DFT results

## Cs₂MgMnCl₆ (space group #139)
evGW@r2SCAN results
calculated largest gap near E_F: 6.514 eV
calculated highest occupied to lowest unoccupied eigenvalue gap: 6.514 eV

## Sr₂MgAu, slab cut parallel to the (110) plane, ~8 Å thick, indexed on the ordered crystal's axes, outermost Au replaced by Pt
DFT (PBEsol) results
mean nearest-neighbour distance: 3.188 Å
geometric thickness (center to center of the outermost atoms): 5.459 Å
nearest-neighbour separation between a substitutional atom and the host film: 2.966 Å

## Pt4Pd3Al (space group Fmmm)
hybrid DFT (HSE06) results
calculated energy gap: 0.00 eV

## U₂Ru₂Sn (100) surface (space group #127), 7.5 Å slab
hybrid DFT (HSE06) results
remark: doubtful: it includes the strain energy of another functional's geometry
E_surf: 1.66 J/m2

## Zr2N2S (space group P-3m1), (11-20) surface, 7.2 Å film
HSE03 results
calculated energy gap: 1.59 eV
measured: Zr2N2S (P63/mmc): optical gap = 2.9 eV (film, nanostructure, 99 nm, ellipsometry)

## indium monophosphide, iron atom occupying an indium lattice site (Fe_In), 1 of 16 replaced
TM results
net magnetic moment of the simulation cell (spin only): 5 μ_B
largest single-site spin moment (m_max): 3.444 μ_B

## AgTe₃I (space group #53), selenium atom occupying a tellurium lattice site (Se_Te) (3-fold site), 1 of 24 replaced
DFT-LDA results
calculated largest gap near E_F: 0.866 eV
calculated highest occupied to lowest unoccupied eigenvalue gap: 0.866 eV

## UCr₆P₄ (space group #187)
DFT (r2SCAN) results
unit cell dimension a: 7.068 Å
c: 3.187 Å

## ordered CsCaAs₀.₅Sb₀.₅ (space group #99)
DFT (PBEsol) results
G_Hill: 10.38 GPa
Young's modulus (Voigt–Reuss–Hill average): 26.47 GPa
c11: 41.00 GPa
c12: 6.41 GPa
c13: 12.93 GPa
c33: 30.34 GPa

## Pd₆AuCu₂Sn₃ (space group #47), neutral antisite copper on the tin sublattice (Cu_Sn) (next to 2 Au, 2 Cu and 8 Pd), relative to the pure elements, supercell of 24 atoms
mBEEF results
remark: doubtful: it includes the strain energy of another functional's geometry
energy of formation: 0.80 eV

## CuPS (space group #62), neutral antisite sulfur on the phosphorus sublattice (S_P), 24-atom supercell
DFT (r2SCAN) results
mean radial displacement of the defect's first coordination shell (positive outward): 0.072 Å
largest displacement of a host atom: 0.203 Å

## GeBi₂Te₄ (space group #166), phosphorus atom occupying a tellurium lattice site (P_Te) (3-fold site), 1 of 16 replaced
hybrid DFT (HSE06) results
calculated largest gap near E_F: 0.886 eV
calculated highest occupied to lowest unoccupied eigenvalue gap: 0.000 eV
measured: undoped GeBi2Te4 (R-3m): band gap = 0.2 eV (0 K)